MEAM (force field) run on AlN (aluminum nitride) (space group #136), +1% biaxial strain in the (110) plane (remark: doubtful: it relaxed to a cell whose proportions differ from the given one's by over 8%) finished: average volume per atom = 11 Å³ per atom [measured: unstrained AlN (P63mc): volume 10.43 Å³/atom (diffraction)]
r2SCAN run on Cu4 Nb1 Ti1 (space group #71) finished: average volume per atom = 13 Å³ per atom
MACE-MPA-0 (machine-learned potential) run on EuOCl (europium oxychloride) (space group #166) finished: average volume per atom = 22 Å³ per atom [measured: EuOCl (P4/nmm): volume 17.54 Å³/atom (diffraction)]
HSE06 run on As2 Cs2 Cu3 K1 (space group #166) finished: average volume per atom = 30 Å³ per atom
PET-OMat-S (machine-learned potential) run on As1 C2 Zr3 (space group #194) finished: average volume per atom = 15 Å³ per atom
r2SCAN+D3(BJ) run on TiS3 (space group P21/m) finished: average volume per atom = 18 Å³ per atom [measured: volume 18.12 Å³/atom (293 K, diffraction)]
HSE06 run on tetragonal perovskite potassium niobate finished: average volume per atom = 13 Å³ per atom [measured: volume 12.98 Å³/atom (diffraction)]
r2SCAN run on ordered Ti2Mo0.5W0.5C2 (space group #6), -0.75% biaxial strain in the (001) plane finished: average volume per atom = 11 Å³ per atom
PBEsol run on Al1 Ga2 N2 Sb1 (space group #8) finished: average volume per atom = 15 Å³ per atom
Stillinger-Weber (force field) run on Cd3ZnTe3S (space group Pmm2), -1% uniaxial strain along [001] finished: average volume per atom = 30 Å³ per atom
vdW-DF-cx run on ordered CuGa0.5Al0.5Se2 (space group #121) finished: average volume per atom = 22 Å³ per atom
HSE06 run on Ca1 Ir1 La2 (space group #160), at 4 GPa finished: average volume per atom = 33 Å³ per atom
PET-MAD-S 1.6+D3(BJ) (machine-learned potential) run on MgCd2F6 (space group P-31m) finished: average volume per atom = 13 Å³ per atom
HSE06+D3 run on ordered SiSe1.75S0.25 (space group #156) finished: average volume per atom = 21 Å³ per atom
r2SCAN+SOC run on Hf2 N1 Nb1 (space group #65) finished: average volume per atom = 16 Å³ per atom
GFN1-xTB (tight binding) run on Al3 Ga1 In1 P6 Sc1 (space group #143) finished: average volume per atom = 22 Å³ per atom
PET-OMAD-S (machine-learned potential) run on ZrSe2 (zirconium diselenide) (space group #11) finished: average volume per atom = 22 Å³ per atom
LDA run on ordered TaAs0.4P0.6 (space group #187) finished: average volume per atom = 16 Å³ per atom
MACE-MPA-0 (machine-learned potential) run on Mg1 P2 (space group #33) finished: average volume per atom = 23 Å³ per atom
PET-MAD-S 1.6 (machine-learned potential) run on Ga1 In2 Sc3 (space group #123) finished: average volume per atom = 21 Å³ per atom
PBEsol run on ordered Pt3Si0.5Ge1.5 (space group #12), +1.6% uniaxial strain along [100] finished: average volume per atom = 16 Å³ per atom
vdW-DF-cx run on Hf3InN (space group Pm-3m) finished: average volume per atom = 18 Å³ per atom
HSE06 run on Ni3Sn (space group I4/mmm) finished: average volume per atom = 13 Å³ per atom [measured: Ni3Sn (Fm-3m): volume 13.37 Å³/atom (diffraction)]
r2SCAN+SOC run on C1 N1 Nb2 Ta2 (space group #156), +1% biaxial strain in the (0001) plane finished: average volume per atom = 14 Å³ per atom